DFT results

When orthorhombic GaNbO4 (gallium niobate) (space group Cmmm) is calculated with PBE (remark: without LO-TO splitting), the maximum zone-center phonon frequency (no LO-TO splitting) is 775 cm⁻¹.
We ran PBE+U on orthorhombic AgV3F10 (space group Fdd2) and found that its mean atomic volume is 14.8 Å3/atom.
When rhombohedral Ta2Si3C5 (space group R3m) is calculated with LAK, the density of states within about 0.2 eV of the Fermi energy is 0.227 states/eV per atom.
When monoclinic GaAsP2Se6 (space group P21) (ε_biax = -2% in the (100) plane) is calculated with PBEsol, the ΔE vs. the undeformed cell is 2.613 meV/atom and the half-trace of the in-plane stress tensor (compression negative) is -0.855 GPa.
Measurements on ScN (Fm-3m) find a bulk modulus of 221 GPa (powder, synchrotron XRD in a diamond anvil cell to 53.9 GPa). When layered hexagonal scandium nitride is calculated with LDA, the bulk elastic modulus is 183 GPa.
When monoclinic BiSc3N4 (space group C2/m) is calculated with PBEsol, the electron band mass is 0.53 mₑ.
When rutile GeO2 (space group P42/mnm) (at 10 GPa) is calculated with PBEsol, the relative volume change is -3.917 %.
When tetragonal InCuO (space group P4222) is calculated with r²SCAN, the density of states within about 0.4 eV of the Fermi energy is 0.280 states/eV per atom.
When Mn2SiTeO7 (space group Cm) (-2.4% biaxial strain in the (001) plane) is calculated with WC, the max. atomic spin moment ms is 3.584 Bohr magnetons.
When tetragonal Sr3Co2O5Br2 (space group I4/mmm) is calculated with PBEsol, the ρ is 5.358 g/cm3, the avg. NN distance rNN is 2.253 Å, the cell length a is 3.824 Å and the ⟨d⟩ from the Co site to its 5 NNs is 1.905 Å.
We ran PBEsol on rhombohedral InMnCl3 (space group R3m) (remark: not the ground state; doubtful) and found that its electron band mass is 1.31 mₑ.
When InAgO (space group Cmme) is calculated with r²SCAN (remark: doubtful: it relaxed to a cell whose proportions differ from the given one's by over 8%), the density of states within about 0.2 eV of the Fermi energy is 0.099 states/eV per atom.
We ran PBEsol on tetragonal Mn5CdSe (space group P4/mmm) and found that its cell length a is 3.820 Å, its c-axis lattice parameter is 6.820 Å, its ρ is 7.775 g/cm3 and its avg. NN distance rNN is 2.508 Å.
We ran PBEsol on CoTiNiAl (space group Pmmm) (on the lattice of CoPtNiAl) and found that its avg. NN distance rNN is 2.572 Å and its ⟨d⟩ from the Ti site to its 12 NNs is 2.585 Å.
We ran r²SCAN on rhombohedral LiLa2FeO6 (space group R-3) (ε_biax = +2.4% in the (0001) plane) and found that its mean atomic volume is 11.6 Å3/atom.
When monoclinic ordered PdGe0.5Si0.5 (space group P21/m) is calculated with PBE, the density of states within about 0.2 eV of the Fermi energy is 0.306 states/eV per atom.